Relaxed structures from a DFT study of Er on Bi's site in SrBi2Ta2O9 (Cmc21)

They can include metastable forms and reference structures, such as a clean host or a free molecule. Learned potentials proposed many of the starting structures, and made any amorphous part.

A periodic cell (Bi15ErO72Sr8Ta16), relaxed in r2SCAN with forces of up to 0.21 eV/Å left:
112
Lattice="0 0 -11.1166 0 11.1055 -5.5583 12.5713 -2.7764 0" pbc="T T T"
O 10.49 8.384 -15.524
O 1.679 8.354 -15.413
O 6.296 8.43 -15.092
O 8.628 4.54 -14.124
O 3.944 7.321 -14.146
Ta 10.474 4.174 -14.011
O 0.012 6.677 -14.042
Ta 2.1 6.936 -14.008
Sr 0.008 9.727 -13.997
Bi 5.033 4.003 -13.51
Bi 7.518 6.797 -13.514
Bi 5.035 9.591 -13.522
O 10.442 2.681 -12.751
O 10.438 8.23 -12.755
O 2.183 5.44 -12.744
O 1.658 2.708 -12.636
O 10.871 5.489 -12.624
O 1.717 8.262 -12.625
O 6.308 2.739 -12.313
O 6.253 5.493 -12.308
O 6.296 8.26 -12.33
O 8.608 1.022 -11.303
O 3.91 3.552 -11.305
O 0.008 4.409 -11.314
O 8.623 6.568 -11.311
O 3.958 9.336 -11.31
O 0.011 9.967 -11.329
Sr 12.553 -1.416 -11.219
Ta 10.464 1.371 -11.236
Ta 2.102 4.116 -11.239
Sr 0.005 6.923 -11.221
Ta 10.476 6.93 -11.238
Ta 2.108 9.709 -11.244
Bi 7.501 -1.165 -10.711
Er 5.163 1.65 -10.717
Bi 7.569 4.381 -10.731
Bi 5.023 7.158 -10.743
O 2.042 0.048 -9.98
O 10.459 2.846 -9.967
O 2.165 5.598 -9.971
O 10.465 8.398 -9.965
O 10.875 0.036 -9.855
O 10.897 5.594 -9.859
O 1.704 8.364 -9.861
O 1.633 2.812 -9.849
O 6.231 0.109 -9.51
O 6.378 2.919 -9.499
O 6.267 5.665 -9.535
O 6.293 8.441 -9.539
O 3.944 1.727 -8.784
O 8.62 -1.039 -8.585
O 8.648 4.596 -8.562
Ta 10.471 -1.387 -8.46
O 0 1.14 -8.485
Ta 2.119 1.395 -8.488
Ta 10.48 4.175 -8.46
O 0.011 6.674 -8.537
Ta 2.108 6.938 -8.468
O 3.95 7.333 -8.539
Sr 12.568 1.378 -8.429
Sr 0.007 9.717 -8.448
Bi 7.52 1.238 -7.951
Bi 5.093 4.035 -7.998
Bi 7.544 6.813 -7.958
Bi 5.016 9.573 -7.943
O 2.172 -0.096 -7.211
O 10.442 2.687 -7.193
O 2.128 5.458 -7.19
O 10.431 8.227 -7.194
O 10.84 -0.066 -7.067
O 1.773 2.701 -7.077
O 10.89 5.48 -7.066
O 1.697 8.254 -7.073
O 6.28 2.679 -6.763
O 6.285 5.472 -6.786
O 6.299 8.277 -6.765
O 6.253 -0.072 -6.745
O -0.001 4.367 -5.777
O 8.625 6.537 -5.763
O 12.563 7.165 -5.786
O 8.612 1.021 -5.748
Sr 0.004 1.388 -5.672
Ta 10.466 1.371 -5.678
O 3.969 3.793 -5.712
Ta 2.123 4.143 -5.68
Sr 0.006 6.9 -5.661
Ta 10.479 6.913 -5.682
O 3.941 9.333 -5.741
Ta 2.081 9.681 -5.685
Bi 7.535 -1.184 -5.157
Bi 5.011 1.589 -5.164
Bi 7.545 4.364 -5.169
Bi 5.013 7.144 -5.17
O 2.111 0.072 -4.411
O 10.494 2.842 -4.404
O 2.089 5.614 -4.406
O 10.863 0.033 -4.293
O 1.69 2.81 -4.298
O 10.893 5.582 -4.294
O 6.249 0.099 -3.956
O 6.295 2.872 -3.965
O 6.263 5.653 -3.982
O 12.562 -1.648 -2.956
O 8.608 -1.021 -2.985
O 3.937 1.78 -2.971
Ta 10.458 -1.382 -2.894
Ta 2.089 1.395 -2.898
Sr 12.562 1.384 -2.885
Bi 7.486 1.255 -2.376
O 2.137 -0.1 -1.639
O 10.857 -0.063 -1.506
O 6.143 0.025 -1.14

A periodic cell (Bi15ErO72Sr8Ta16, charge +2), relaxed in r2SCAN with forces of up to 0.25 eV/Å left:
112
Lattice="0 0 -11.1166 0 11.1055 -5.5583 12.5713 -2.7764 0" pbc="T T T"
O 10.439 8.427 -15.559
O 1.681 8.371 -15.402
O 6.403 8.412 -15.084
O 8.62 4.534 -14.057
O 0.006 6.699 -14.061
O 3.955 7.368 -14.097
Ta 10.475 4.184 -13.981
Ta 2.09 6.957 -14.006
Sr 0.006 9.726 -13.982
Bi 5.053 4.064 -13.539
Bi 7.56 6.767 -13.462
Bi 4.968 9.492 -13.402
O 10.453 2.669 -12.765
O 10.416 8.22 -12.771
O 2.144 5.458 -12.747
O 1.676 2.71 -12.62
O 10.875 5.499 -12.603
O 1.697 8.265 -12.62
O 6.321 2.776 -12.309
O 6.256 5.499 -12.259
O 6.283 8.215 -12.287
O 8.64 0.917 -11.426
O 3.953 9.328 -11.396
O 3.915 3.675 -11.319
O 0.005 4.42 -11.301
O 8.615 6.567 -11.275
O 0.023 9.979 -11.309
Sr 12.567 -1.407 -11.2
Ta 10.464 1.361 -11.234
Ta 2.066 4.153 -11.232
Sr 12.569 4.161 -11.206
Ta 10.459 6.937 -11.22
Ta 2.074 9.719 -11.233
O 6.183 -0.099 -10.763
Er 4.991 1.821 -10.76
Bi 5.042 7.051 -10.755
Bi 7.837 -1.584 -10.735
Bi 7.567 4.326 -10.701
O 2.062 0.069 -9.995
O 10.397 2.86 -9.99
O 2.144 5.624 -9.96
O 10.464 8.426 -9.981
O 10.873 0.059 -9.842
O 1.666 2.819 -9.843
O 10.883 5.609 -9.841
O 1.727 8.382 -9.845
O 6.356 2.864 -9.487
O 6.251 5.613 -9.505
O 6.271 8.382 -9.529
O 8.594 -1.033 -8.694
O 3.971 1.678 -8.748
O 12.541 -1.626 -8.502
Ta 2.135 1.397 -8.479
O 12.564 3.897 -8.542
Ta 10.468 4.169 -8.463
O 8.624 4.579 -8.533
O 3.941 7.344 -8.469
Ta 10.487 -1.381 -8.446
Sr 0.005 4.152 -8.421
Ta 2.077 6.942 -8.44
Sr 12.561 6.947 -8.434
Bi 5.132 4.037 -7.954
Bi 7.568 6.774 -7.969
Bi 4.907 9.406 -7.952
Bi 7.651 1.304 -7.718
O 2.138 -0.097 -7.225
O 10.415 2.664 -7.219
O 2.11 5.458 -7.181
O 10.455 8.228 -7.21
O 10.789 -0.073 -7.055
O 1.774 2.708 -7.072
O 1.641 8.265 -7.074
O 10.853 5.471 -7.049
O 6.284 -0.078 -6.81
O 6.332 8.294 -6.756
O 6.367 2.739 -6.687
O 6.294 5.499 -6.746
O 8.602 1.079 -5.754
O 12.542 1.604 -5.778
O 8.601 6.657 -5.758
O 12.551 7.173 -5.76
O 3.901 9.238 -5.808
Sr 0.007 1.399 -5.656
Ta 10.52 1.401 -5.651
O 3.986 3.791 -5.685
Ta 2.149 4.145 -5.667
Ta 10.491 6.91 -5.678
Ta 2.07 9.688 -5.682
Sr 0.004 6.923 -5.636
Bi 7.513 -1.215 -5.052
Bi 5.008 1.599 -5.076
Bi 7.566 4.373 -5.137
Bi 5.051 7.147 -5.144
O 2.161 0.091 -4.426
O 10.475 2.878 -4.413
O 2.099 5.625 -4.403
O 10.844 0.062 -4.281
O 1.681 2.828 -4.298
O 10.852 5.607 -4.274
O 6.243 0.099 -3.868
O 6.328 2.896 -3.942
O 6.279 5.644 -3.93
O 8.614 -1.011 -2.955
O 0.009 1.132 -2.993
O 3.94 1.825 -2.987
Ta 10.477 -1.376 -2.885
Ta 2.084 1.406 -2.892
Sr 0.009 4.175 -2.865
Bi 7.561 1.322 -2.34
O 2.137 -0.097 -1.648
O 10.911 -0.074 -1.505
O 5.975 0.099 -1.108

A periodic cell (Bi15ErO72Sr8Ta16, charge +4), relaxed in r2SCAN with forces of up to 0.35 eV/Å left:
112
Lattice="0 0 -11.1166 0 11.1055 -5.5583 12.5713 -2.7764 0" pbc="T T T"
O 10.465 8.377 -15.476
O 1.785 8.411 -15.356
O 6.326 8.371 -15.055
O 8.631 4.543 -14.163
O 3.996 7.292 -14.064
Ta 10.475 4.185 -13.998
O 0.053 6.709 -14.017
Ta 2.139 6.939 -13.952
Sr 0.001 9.705 -13.963
Bi 7.541 6.848 -13.582
Bi 5.028 9.513 -13.465
O 10.483 2.722 -12.686
O 2.294 5.409 -12.739
O 10.436 8.289 -12.695
O 1.721 2.719 -12.597
O 10.832 5.523 -12.617
O 1.742 8.261 -12.573
O 6.281 5.501 -12.41
O 6.134 2.828 -12.294
O 6.358 8.261 -12.274
O 3.956 2.929 -11.475
O 8.58 1.018 -11.269
O 0.111 4.478 -11.279
O 8.615 6.518 -11.285
O 12.538 7.178 -11.28
Sr 0 1.359 -11.198
Ta 10.39 1.381 -11.212
Ta 1.958 4.149 -11.219
Sr 12.54 4.223 -11.201
Ta 10.531 6.974 -11.209
O 3.995 9.367 -11.249
Ta 2.145 9.709 -11.218
O 5.341 2.984 -11.05
Bi 7.673 4.634 -10.832
Bi 7.479 -1.202 -10.703
Er 4.481 0.751 -10.694
Bi 5.001 7.122 -10.709
O 2.261 0.196 -10.07
O 2.332 5.607 -9.99
O 10.91 0.059 -9.854
O 10.527 2.84 -9.92
O 10.394 8.413 -9.902
O 1.693 2.871 -9.795
O 10.877 5.609 -9.834
O 1.734 8.387 -9.835
O 6.276 5.624 -9.56
O 6.176 0.045 -9.502
O 6.325 8.406 -9.517
O 3.974 1.687 -8.674
O 8.637 4.566 -8.568
O 3.998 7.344 -8.553
Ta 10.498 -1.363 -8.454
O 8.639 -0.962 -8.528
O 0.031 1.126 -8.525
O 0.087 6.713 -8.524
Ta 2.131 6.928 -8.473
Ta 2.116 1.411 -8.423
Sr 12.556 1.413 -8.395
Ta 10.472 4.199 -8.442
Sr 0.03 9.735 -8.428
Bi 4.988 9.516 -8
Bi 7.571 1.116 -7.905
Bi 7.491 6.789 -7.94
Bi 4.899 4.044 -7.727
O 2.128 -0.129 -7.22
O 2.184 5.444 -7.21
O 10.902 -0.031 -7.068
O 10.503 2.741 -7.145
O 10.915 5.529 -7.061
O 10.476 8.282 -7.126
O 1.781 2.705 -7.03
O 1.826 8.265 -7.029
O 6.291 2.688 -6.839
O 6.304 -0.136 -6.715
O 6.202 5.509 -6.716
O 6.271 8.276 -6.735
O 8.618 1.038 -5.843
O 0.041 4.408 -5.754
Ta 10.469 1.38 -5.673
O 3.985 3.841 -5.748
O 8.615 6.526 -5.736
Ta 10.451 6.919 -5.658
O 4.008 9.642 -5.669
Ta 2.059 9.671 -5.668
O 0.062 9.964 -5.698
Sr 0.007 1.396 -5.637
Ta 2.057 4.185 -5.639
Sr 0.01 6.94 -5.633
Bi 7.55 -1.278 -5.197
Bi 7.603 4.326 -5.193
Bi 5.015 7.136 -5.172
Bi 5.041 1.508 -5.145
O 2.059 0.1 -4.425
O 10.511 2.821 -4.362
O 2.13 5.664 -4.402
O 10.85 0.047 -4.291
O 1.704 2.862 -4.266
O 10.907 5.583 -4.289
O 6.288 0.053 -3.972
O 6.296 2.901 -3.975
O 6.258 5.632 -4.013
O 3.954 1.757 -3.097
O 12.55 -1.595 -2.945
Ta 10.496 -1.352 -2.852
Ta 2.118 1.405 -2.898
Sr 12.544 1.411 -2.89
O 8.627 -0.881 -2.846
Bi 5.026 4.156 -2.665
Bi 7.521 1.057 -2.375
O 2.15 -0.071 -1.65
O 10.912 0.008 -1.472
O 6.135 -0.041 -1.154

A periodic cell (Bi15ErO72Sr8Ta16, charge +3, atomic moments summing to 0.9 μB), relaxed in r2SCAN with forces of up to 0.30 eV/Å left:
112
Lattice="0 0 -11.1166 0 11.1055 -5.5583 12.5713 -2.7764 0" pbc="T T T"
O 10.447 8.409 -15.5
O 1.806 8.448 -15.354
O 6.302 8.37 -15.046
O 8.623 4.566 -14.164
O 0.012 6.735 -14.082
Ta 10.477 4.19 -14.005
Sr 12.563 6.937 -13.975
Ta 2.116 6.959 -13.967
O 3.978 7.274 -14.02
Bi 7.497 6.8 -13.592
Bi 4.884 4.045 -13.499
Bi 4.991 9.48 -13.461
O 2.151 5.416 -12.792
O 10.449 2.706 -12.741
O 10.451 8.27 -12.729
O 1.603 2.692 -12.622
O 10.845 5.509 -12.614
O 1.703 8.264 -12.58
O 6.284 5.433 -12.354
O 6.323 8.225 -12.274
O 6.458 2.783 -12.188
O 3.88 3.561 -11.466
O 8.663 0.919 -11.366
O 0.009 4.438 -11.302
O 8.623 6.564 -11.279
O 12.555 7.209 -11.284
O 3.973 9.318 -11.276
Sr 12.559 -1.396 -11.179
Ta 10.488 1.39 -11.22
Ta 2.087 4.118 -11.234
Sr 12.569 4.17 -11.197
Ta 10.538 6.975 -11.22
Ta 2.14 9.723 -11.224
O 6.176 2.499 -10.892
Bi 7.769 4.62 -10.772
Bi 7.466 -1.192 -10.705
Er 4.513 0.865 -10.724
Bi 5.018 7.055 -10.693
O 2.26 0.247 -10.113
O 2.185 5.662 -10.018
O 10.467 2.863 -9.942
O 10.396 8.42 -9.943
O 10.892 0.054 -9.836
O 1.667 2.882 -9.805
O 10.877 5.61 -9.847
O 1.716 8.425 -9.821
O 6.126 0.035 -9.521
O 6.301 5.591 -9.543
O 6.314 8.372 -9.518
O 3.969 1.734 -8.719
O 3.982 7.309 -8.569
Ta 10.476 -1.355 -8.454
O 8.62 -0.959 -8.507
O 0.037 1.123 -8.528
O 8.643 4.595 -8.535
O 0.042 6.737 -8.507
Ta 2.118 6.94 -8.485
Ta 2.108 1.419 -8.44
Sr 12.567 1.424 -8.433
Ta 10.483 4.2 -8.434
Sr 0.012 9.72 -8.417
Bi 5.007 9.539 -7.991
Bi 7.532 1.109 -7.888
Bi 7.49 6.778 -7.912
Bi 4.901 4.027 -7.736
O 2.154 -0.134 -7.257
O 10.49 2.718 -7.177
O 2.156 5.442 -7.238
O 10.496 8.262 -7.16
O 10.906 -0.038 -7.069
O 1.769 2.71 -7.043
O 10.9 5.53 -7.048
O 1.819 8.264 -7.021
O 6.259 2.659 -6.79
O 6.267 -0.15 -6.714
O 6.168 5.52 -6.704
O 6.254 8.282 -6.721
O 8.61 1.026 -5.858
O 3.964 3.862 -5.777
O 0.03 4.419 -5.76
Sr 0.012 1.411 -5.657
Ta 10.461 1.384 -5.682
Ta 2.047 4.204 -5.653
O 8.599 6.557 -5.735
Ta 10.428 6.929 -5.656
Ta 2.06 9.702 -5.681
O 4.004 9.746 -5.733
O 0.056 9.973 -5.686
Sr 0.005 6.963 -5.636
Bi 7.511 -1.344 -5.223
Bi 5.027 7.086 -5.161
Bi 5.043 1.53 -5.066
Bi 7.524 4.3 -5.091
O 2.14 0.146 -4.47
O 10.469 2.848 -4.402
O 2.123 5.7 -4.439
O 10.839 0.065 -4.295
O 1.727 2.881 -4.269
O 10.885 5.61 -4.291
O 6.296 0.021 -3.98
O 6.22 5.65 -3.985
O 6.264 2.884 -3.884
O 12.545 -1.63 -3.037
Ta 10.52 -1.368 -2.87
O 8.623 -0.949 -2.884
Ta 2.077 1.415 -2.894
Sr 12.554 1.429 -2.86
O 3.945 1.792 -2.897
Bi 7.644 0.997 -2.392
O 2.068 -0.092 -1.701
O 10.919 -0.037 -1.51
O 6.168 -0.025 -1.191

A periodic cell (Bi15ErO72Sr8Ta16, charge +3, atomic moments summing to 0.8 μB), relaxed in r2SCAN with forces of up to 0.19 eV/Å left:
112
Lattice="0 0 -11.1166 0 11.1055 -5.5583 12.5713 -2.7764 0" pbc="T T T"
Bi 7.955 9.336 -16.293
O 10.418 8.44 -15.58
O 1.672 8.38 -15.405
O 6.434 8.36 -15.112
O 0 6.702 -14.072
O 3.957 7.364 -14.123
Ta 10.481 4.178 -13.98
O 8.604 4.459 -14.041
Ta 2.09 6.961 -14.014
Sr -0.001 9.723 -13.978
Bi 5.027 4.037 -13.559
Bi 7.573 6.718 -13.452
Bi 4.984 9.483 -13.375
O 10.475 2.655 -12.776
O 2.148 5.469 -12.753
O 10.429 8.208 -12.777
O 1.692 2.709 -12.626
O 10.863 5.493 -12.605
O 1.695 8.265 -12.628
O 6.289 2.653 -12.387
O 6.248 5.446 -12.255
O 6.278 8.157 -12.307
O 8.6 0.971 -11.474
O 3.953 9.327 -11.417
O 3.927 3.708 -11.347
O 0.032 4.418 -11.287
O 8.611 6.555 -11.274
O 0.021 9.971 -11.309
Ta 10.41 1.346 -11.244
Sr -0.001 1.383 -11.197
Ta 2.047 4.173 -11.235
Sr 12.564 4.161 -11.216
Ta 10.453 6.937 -11.218
Ta 2.066 9.714 -11.234
Bi 5.053 7.01 -10.796
Er 4.903 1.886 -10.726
Bi 7.588 4.299 -10.675
O 6.177 -0.164 -10.639
O 2.113 0.083 -10.008
O 10.399 2.867 -10.005
O 2.177 5.63 -9.952
O 10.454 8.431 -9.989
O 1.732 8.378 -9.851
O 10.845 0.067 -9.845
O 1.704 2.814 -9.848
O 10.89 5.609 -9.842
O 6.246 8.394 -9.55
O 6.326 2.887 -9.514
O 6.269 5.626 -9.509
O 8.586 -1.091 -8.696
O 3.985 1.688 -8.687
O 8.617 4.571 -8.557
O 12.534 -1.625 -8.527
Ta 2.142 1.396 -8.47
Ta 10.463 4.158 -8.477
O 0.005 6.671 -8.544
Ta 10.49 -1.385 -8.439
Sr 0 4.138 -8.433
Ta 2.052 6.938 -8.437
Sr 12.567 6.954 -8.446
O 3.935 7.384 -8.432
Bi 5.137 4.04 -7.952
Bi 7.583 6.793 -7.988
Bi 4.884 9.326 -7.983
Bi 7.649 1.273 -7.7
O 2.122 -0.098 -7.23
O 10.419 2.668 -7.23
O 2.121 5.461 -7.178
O 10.475 8.229 -7.223
O 10.774 -0.077 -7.059
O 1.764 2.714 -7.075
O 10.839 5.47 -7.053
O 1.623 8.274 -7.074
O 6.279 -0.093 -6.765
O 6.321 5.502 -6.76
O 6.324 8.287 -6.78
O 6.379 2.743 -6.698
O 8.599 1.089 -5.751
O 12.532 1.607 -5.789
O 3.902 9.207 -5.812
Sr 0.008 1.395 -5.662
Ta 10.537 1.405 -5.653
O 3.998 3.78 -5.664
Ta 2.166 4.137 -5.667
O 8.583 6.758 -5.747
Ta 10.51 6.909 -5.689
O 12.546 7.186 -5.74
Ta 2.08 9.688 -5.684
Sr 0.003 6.919 -5.631
Bi 7.576 4.385 -5.167
Bi 5.016 1.572 -5.081
Bi 5.045 7.117 -5.139
Bi 7.544 -1.204 -5.003
O 2.165 0.084 -4.43
O 10.466 2.877 -4.418
O 2.092 5.623 -4.409
O 10.844 0.065 -4.283
O 1.676 2.828 -4.306
O 10.823 5.608 -4.277
O 6.358 2.895 -3.975
O 6.273 5.609 -3.93
O 6.314 0.165 -3.829
O 8.623 -1.012 -2.964
O 0.014 1.139 -3.005
O 3.942 1.822 -3.02
Ta 10.486 -1.374 -2.885
Ta 2.084 1.402 -2.896
Sr 0.013 4.175 -2.865
Bi 7.662 1.497 -2.526
O 2.139 -0.1 -1.651
O 10.912 -0.07 -1.5
O 5.841 0.144 -0.788

A periodic cell (Bi15ErO72Sr8Ta16, charge +2), relaxed in r2SCAN with forces of up to 0.20 eV/Å left:
112
Lattice="0 0 -11.1166 0 11.1055 -5.5583 12.5713 -2.7764 0" pbc="T T T"
O 10.45 8.397 -15.541
O 1.733 8.383 -15.404
O 6.351 8.393 -15.07
O 8.626 4.507 -14.132
O 0.019 6.706 -14.076
O 3.969 7.305 -14.122
Ta 10.486 4.173 -14.009
Ta 2.112 6.939 -14.01
Sr 0.011 9.692 -13.984
Bi 4.971 3.971 -13.595
Bi 7.539 6.664 -13.491
Bi 5.016 9.504 -13.499
O 10.487 2.679 -12.759
O 2.169 5.435 -12.755
O 10.42 8.219 -12.754
O 1.662 2.703 -12.632
O 10.855 5.486 -12.622
O 1.715 8.25 -12.62
O 6.226 2.544 -12.292
O 6.274 5.308 -12.313
O 6.284 8.157 -12.324
O 8.631 0.969 -11.432
O 3.911 3.582 -11.31
O 0.019 4.407 -11.283
O 8.618 6.505 -11.281
O 12.557 7.175 -11.317
O 3.95 9.31 -11.318
Sr 12.567 -1.401 -11.205
Ta 10.453 1.366 -11.238
Ta 2.088 4.128 -11.229
Sr 12.568 4.145 -11.229
Ta 10.476 6.918 -11.221
Ta 2.098 9.694 -11.237
Bi 5.03 7.062 -10.787
Bi 7.632 4.385 -10.608
Bi 7.615 -1.2 -10.546
Er 5.009 1.705 -10.533
O 2.158 0.104 -10.004
O 10.424 2.851 -9.964
O 2.195 5.624 -9.973
O 10.425 8.405 -9.968
O 10.85 0.038 -9.851
O 1.688 8.369 -9.852
O 1.662 2.812 -9.831
O 10.9 5.585 -9.846
O 6.228 0.099 -9.586
O 6.253 8.42 -9.589
O 6.292 5.691 -9.52
O 6.35 2.939 -9.42
O 8.612 -1.057 -8.607
O 3.944 1.773 -8.582
O 12.55 -1.661 -8.525
Ta 10.508 -1.408 -8.452
Ta 2.103 1.397 -8.45
O 8.645 4.612 -8.529
O 0.028 6.661 -8.533
Ta 2.053 6.933 -8.454
O 3.943 7.426 -8.53
Sr 12.554 1.367 -8.435
Ta 10.487 4.174 -8.448
Sr 0.009 9.718 -8.433
Bi 4.882 9.35 -8.066
Bi 7.494 1.265 -7.918
Bi 5.051 4.057 -7.902
Bi 7.568 6.835 -7.94
O 2.118 -0.116 -7.22
O 10.434 2.681 -7.202
O 2.164 5.449 -7.206
O 10.432 8.229 -7.205
O 10.83 -0.08 -7.068
O 1.698 2.698 -7.063
O 10.909 5.479 -7.062
O 1.694 8.257 -7.066
O 6.278 -0.139 -6.776
O 6.283 5.521 -6.75
O 6.292 8.336 -6.803
O 6.288 2.694 -6.711
O 12.566 1.631 -5.793
O 8.626 6.544 -5.772
O 3.959 9.342 -5.824
Sr 12.563 -1.407 -5.655
O 8.61 1.02 -5.716
Ta 10.478 1.373 -5.679
O 3.946 3.748 -5.717
Ta 2.091 4.138 -5.671
Ta 10.483 6.916 -5.679
Ta 2.101 9.708 -5.682
O 0.009 9.961 -5.744
Sr 0.014 6.926 -5.63
Bi 7.539 -1.262 -5.228
Bi 7.56 4.365 -5.176
Bi 5.04 7.146 -5.159
Bi 5.01 1.56 -5.144
O 2.106 0.077 -4.428
O 10.477 2.838 -4.403
O 2.101 5.622 -4.413
O 10.878 0.047 -4.293
O 1.64 2.823 -4.301
O 10.877 5.59 -4.291
O 6.358 0.091 -3.994
O 6.238 5.608 -3.972
O 6.321 2.848 -3.939
O 3.898 1.847 -3.067
O 12.546 -1.654 -2.982
O 8.624 -0.92 -2.983
Ta 10.497 -1.381 -2.891
Ta 2.07 1.403 -2.908
Sr 12.567 1.405 -2.87
Bi 7.79 1.214 -2.724
O 2.12 -0.099 -1.665
O 10.899 -0.065 -1.511
O 6.014 1.066 -1.397

A periodic cell (Bi15ErO72Sr8Ta16, charge +2), relaxed in r2SCAN with forces of up to 0.31 eV/Å left:
112
Lattice="0 0 -11.1166 0 11.1055 -5.5583 12.5713 -2.7764 0" pbc="T T T"
O 10.45 8.408 -15.505
O 1.766 8.44 -15.362
O 6.28 8.405 -15.056
O 8.625 4.568 -14.144
O 0.01 6.717 -14.062
O 3.964 7.304 -14.052
Ta 10.475 4.184 -14.004
Sr 12.561 6.936 -13.965
Ta 2.113 6.96 -13.976
Bi 7.504 6.811 -13.561
Bi 4.988 9.519 -13.483
Bi 4.937 4.024 -13.432
O 2.167 5.425 -12.776
O 10.437 2.693 -12.747
O 10.491 8.265 -12.743
O 1.596 2.692 -12.633
O 10.838 5.499 -12.608
O 1.705 8.262 -12.59
O 6.304 5.44 -12.311
O 6.298 8.228 -12.291
O 6.203 2.598 -12.202
O 8.642 0.939 -11.357
O 3.827 3.478 -11.409
O 12.569 1.66 -11.317
O 8.618 6.645 -11.309
O 3.968 9.317 -11.282
O 0.003 9.972 -11.293
Sr 12.551 -1.401 -11.191
Ta 10.473 1.384 -11.227
Ta 2.053 4.131 -11.232
Sr 12.564 4.179 -11.195
Ta 10.506 6.971 -11.224
Ta 2.131 9.724 -11.231
Er 4.712 1.26 -10.778
Bi 7.773 4.58 -10.766
Bi 7.444 -1.183 -10.707
O 6.291 2.782 -10.726
Bi 5.046 7.071 -10.716
O 2.33 0.229 -10.126
O 10.464 2.854 -9.952
O 2.173 5.644 -9.999
O 10.426 8.428 -9.954
O 10.888 0.051 -9.84
O 1.631 2.862 -9.819
O 10.85 5.613 -9.847
O 1.727 8.41 -9.828
O 6.133 0.086 -9.525
O 6.327 5.597 -9.532
O 6.325 8.366 -9.521
O 3.972 1.838 -8.728
Ta 10.476 -1.358 -8.456
O 8.623 -0.97 -8.489
O 0.056 1.109 -8.548
Ta 2.121 1.422 -8.465
O 8.63 4.539 -8.541
O 0.021 6.724 -8.537
Ta 2.114 6.957 -8.469
O 3.978 7.29 -8.533
Sr 12.568 1.417 -8.428
Ta 10.489 4.185 -8.436
Sr 0.01 9.719 -8.418
Bi 4.988 9.499 -7.967
Bi 7.537 1.128 -7.906
Bi 7.519 6.768 -7.913
Bi 4.915 4.05 -7.748
O 2.187 -0.129 -7.27
O 10.499 2.706 -7.18
O 2.127 5.443 -7.229
O 10.477 8.247 -7.171
O 10.916 -0.048 -7.07
O 1.776 2.704 -7.053
O 10.895 5.513 -7.054
O 1.752 8.26 -7.039
O 6.245 2.66 -6.812
O 6.269 -0.137 -6.721
O 6.211 5.503 -6.704
O 6.286 8.252 -6.738
O 8.619 1.014 -5.855
O 3.964 3.869 -5.78
O 0.024 4.405 -5.755
O 3.989 9.461 -5.785
Sr 0.01 1.394 -5.654
Ta 10.466 1.378 -5.679
Ta 2.056 4.192 -5.658
O 8.624 6.522 -5.722
Ta 10.461 6.928 -5.655
Ta 2.105 9.712 -5.674
O 0.042 9.974 -5.691
Sr 0.011 6.958 -5.632
Bi 7.522 -1.308 -5.189
Bi 5.012 7.113 -5.158
Bi 5.044 1.532 -5.064
Bi 7.533 4.341 -5.092
O 2.136 0.138 -4.469
O 10.472 2.846 -4.404
O 2.107 5.686 -4.433
O 10.846 0.059 -4.291
O 1.729 2.864 -4.279
O 10.895 5.601 -4.282
O 6.285 0.039 -3.973
O 6.237 5.664 -3.967
O 6.274 2.863 -3.86
O 12.554 -1.643 -3.019
Ta 10.487 -1.371 -2.874
O 8.615 -0.976 -2.914
Ta 2.067 1.407 -2.892
Sr 12.549 1.413 -2.867
O 3.938 1.773 -2.9
Bi 7.601 1.054 -2.368
O 2.098 -0.114 -1.695
O 10.903 -0.048 -1.506
O 6.155 -0.067 -1.175
